formula & space group & system & method & remark & result & measured \\
\hline
InSiS₃ & R3̄ & - & HSE & - & calculated lowest direct bandgap 2.86 eV; calculated E_g (with SOC) 2.26 eV & - \\
Hf₂Ta₃Ge₄(100) surface & P2₁/c & - & BEEF-vdW, on RPBE's structures & - & H adsorption energy (BEEF-vdW) -0.70 eV & - \\
ordered MgSiAs₁.₅P₀.₅ & C2 & nickel substituting for silicon (Ni_Si) & r²SCAN, against HSE06's band edges & - & donor transition level below the conduction band minimum 1.48 eV; E_A − E_V 0.70 eV; ionisation energy of the defect's deepest level with respect to the closer band edge 0.70 eV; defect emission peak energy 0.96 eV; classical carrier capture barrier ΔE_b 1.36 eV & - \\
Mg₄Mo₂O₉(101̄2) surface & P3̄c1 & - & r²SCAN & - & E_surf 1.03 J/m^2 & - \\
SiTe & R3m & - & r²SCAN & - & mass density 5.11 g/cm3; energy relative to competing phases 366 meV per atom; cohesive energy 3.20 eV/atom & - \\
NbW4 & I4/m & - & r²SCAN & - & mass density 16.92 g/cm3; energy relative to competing phases 9 meV per atom; cohesive energy 7.71 eV/atom; density of states at the Fermi level 0.36 per eV per atom & - \\
BaGa2Se4 & Cccm & - & r²SCAN+U ΔSCF, scaled to measurement & - & E_abs(Ce³⁺, lowest 4f→5d) 2.93 eV; 5d-to-4f radiative transition energy of trivalent cerium 2.84 eV & - \\
MgTeO₄ & P2₁/c & - & r²SCAN+rVV10 & - & mass density 5.41 g/cm3; energy relative to competing phases -54 meV per atom; cohesive energy 4.46 eV/atom & - \\
B1 PbTe & - & - & r²SCAN+rVV10 & - & volume per atom 34.2 Å³/atom & volume = 33.61 Å³/atom (298 K, diffraction) \\
B2 MnZn(110) surface & Pm3̄m & - & r²SCAN & - & non-dissociative H₂O adsorption energy with the r2SCAN functional -0.51 eV & - \\
TaMoN & P4/nmm & - & r²SCAN & - & G 184 GPa; Young's modulus 465 GPa & - \\
Mg₂V₃O₉ & Cc & - & r²SCAN+U & - & net magnetic moment μ 0.00 μB/atom & - \\
YAgSe2 & P212121 & - & r²SCAN+rVV10 & - & calculated energy band gap 1.49 eV & - \\
LiTaTeO₆ & P4̄2₁m & - & r²SCAN+rVV10 & - & volume per atom 11.5 Å³/atom & - \\
InSbBr₆ & C2 & - & r²SCAN+rVV10 & - & volume per atom 32.3 Å³/atom & - \\
Ge₃As₂Se₆(0001) surface & R3̄m & - & band alignment in G0W0 (on r²SCAN's bands) & the crystal distorts in a learned potential & G0W0 ionization potential 5.22 eV; one-shot GW electron affinity at the most stable facet 4.72 eV & - \\
CuGa₂AsS₂ & I4̄m2 & - & HSE & - & calculated lowest direct bandgap 1.14 eV; mass density 4.67 g/cm3; energy relative to competing phases 40 meV per atom & - \\
Zr4PtGa & P4/mcc & - & r²SCAN & - & calculated energy band gap 0.00 eV & - \\
α-Zr(101̄1) surface & P6₃/mmc & - & the study of adsorption in HSE06+D4 (starting from r²SCAN's structures) & - & ΔE_ads(CO) at the HSE06-D4 level -4.31 eV & - \\
Mn5Si3-type Zr₅Si₃ & P6₃/mcm & - & r²SCAN+rVV10 & - & net magnetic moment μ 0.00 μB/atom & - \\
ScWN₃ & R3c & interstitial copper atom (Cuᵢ) & r²SCAN & - & lattice volume expansion due to a single copper interstitial 13.8 Å^3; ΔM_tot of the cell on adding one Cu atom 0.00 Bohr magnetons & - \\
Cr₈Ru & I4/mmm & - & r²SCAN & - & bulk modulus B_0 129 GPa & - \\
Cu₂SnTe₂Se & Imm2 & - & r²SCAN+rVV10 & - & G 23 GPa; Young's modulus 60 GPa & - \\
Hf₂AuAl₃(101̄4) surface & R3̄m & - & r²SCAN & - & E_vac − E_F 4.32 eV & - \\
1T-SnSe₂ & P3̄m1 & - & rev-vdW-DF2 & - & volume per atom 26.3 Å³/atom & volume = 25.64 Å³/atom (diffraction) \\
Ni₃AlO₆ & R3 & - & r²SCANh & the magnetic order is undecided & net magnetic moment μ 0.00 μB/atom & - \\
Fe2Ni3 & C2/m & - & r²SCAN & - & mass density 8.65 g/cm3; energy relative to competing phases 41 meV per atom; cohesive energy 4.72 eV/atom; density of states at the Fermi level 0.66 per eV per atom & - \\
LaGaBiSb & C222₁ & - & r²SCAN+rVV10 & - & net magnetic moment μ 0.00 μB/atom & - \\
Bi₃InTe₆(201̄) surface & Cm & - & r²SCAN+rVV10 & - & E_surf 0.40 J/m^2 & - \\
ThHf₃N₅ & Cmcm & - & r²SCAN & - & formation energy from the elements -1.95 eV/atom & - \\
Bi3Pt3O11 & Pn-3 & - & r²SCAN & - & mass density 11.07 g/cm3; energy relative to competing phases -41 meV per atom; cohesive energy 4.24 eV/atom; density of states at the Fermi level 0.35 per eV per atom & - \\
Zn₆VO₄(PO₄)₃ & P1 & - & the study of doping limits (r²SCAN, against HSE06's band edges) & - & p-type doping limit relative to the valence band maximum 1.79 eV & - \\